Computed values

[DFT (PBE)] TbFe2Al10 in Cmcm: unit-cell edge length a = 8.936 angstrom, lattice constant b = 10.13 angstrom, length of lattice vector c = 8.983 angstrom; vs observed: a = 8.939, b = 10.116, c = 8.979 Å (1.5 K, neutron powder diffraction, on the paper's own axes)
[revTPSS] InGaAlP₃ in P3m1, trigonal, constrained to the InGaAlAs₃ lattice: calculated smallest valence-to-conduction band gap at the same k-point = 0.700 eV
[PBEsol+D3(BJ)] wurtzite boron nitride, -1.5% uniaxial deformation along [0001]: static dielectric constant κ = 7; vs observed: unstrained BN (phase not stated): static permittivity 7.1
[PET-MAD-S 1.6 (machine-learned potential)] Pt2GeSi in Pm, at 2 GPa: mean atomic volume = 16 Å^3/atom
[DFT (PBEsol)] NbGaC2 in P-3m1, on the lattice of NbSiC2: electronic density of states near the Fermi level (within about 0.2 eV) = 0.197 states/eV per atom
[WC] PbIrPAs in P3m1, trigonal: ΔEf = 0.0 eV/atom
[r2SCAN meta-GGA] B₂PN in P4̄m2, tetragonal, -2.4% (001) biaxial strain, out-of-plane dimension fixed: electron band mass = 0.27 mₑ
[DFT (PBE)] In3GaP3As in Ima2: total-energy difference E − E(ordered Pm) = -6.466 meV per atom
[r2SCAN meta-GGA] hexagonal Ti₃Sn: mean atomic volume = 18 Å^3/atom
[HSE06@PBE] WSeTe, two-dimensional crystal, +4.8% in-plane biaxial strain: calculated band gap Eg = 1.0 eV
[rev-vdW-DF2] Pb2SSe in Amm2: ΔEf = -0.6 eV/atom
[PET-OMat-S (machine-learned potential)] Fe2CoPd5 in P4/mmm, +1.5% biaxial strain in the (100) plane: strain-induced change in total energy = 5.744 meV per atom, average of the two in-plane principal stresses (tension taken as positive) = 4.248 GPa
[SevenNet-0 (machine-learned potential)] Zn₂GaAl₃O₈ in Cm, monoclinic, (100) in-plane biaxial strain of +0.8%: strain-induced change in total energy = 1.463 meV per atom, average of the two in-plane principal stresses (tension taken as positive) = 2.727 GPa
[DFT (PBE)] VTiCN in R3m, rhombohedral, +2.4% uniaxial deformation along [0001]: electronic density of states near the Fermi level (within about 0.2 eV) = 0.428 states/eV per atom, mean Fermi velocity ⟨vF⟩ = 4.086 10⁵ m/s
[DFT (PBEsol)] Bi₂As₂SeTe₅, two-dimensional crystal: average nearest-neighbor distance ⟨dNN⟩ = 2.800 angstrom, thickness d from the bottommost to the topmost atom = 7.250 angstrom, unit-cell edge length a = 4.123 angstrom, lattice constant b = 7.208 angstrom, average As-site bond length (6 nearest neighbors) = 2.898 angstrom
[DFT (PBE)] AgAl in P-6m2, +1.6% uniaxial strain along [0001]: electronic density of states near the Fermi level (within about 0.2 eV) = 0.265 states/eV per atom, mean Fermi velocity ⟨vF⟩ = 9.876 10⁵ m/s, tension-positive uniaxial stress = 2.020 GPa